Simulation summary

| Formula | Symmetry | Case | Method | Computed direct gap E_g,dir [eV] | measured |
|---|---|---|---|---|---|
| vacancy-ordered double perovskite Rb2SnCl6 | Fm-3m | +1% uniaxial strain along [001] | GW (G₀W₀@HSE06) | 5.642 | unstrained Rb2SnCl6 (Fm-3m): optical gap 4.42 eV (powder, diffuse reflectance) |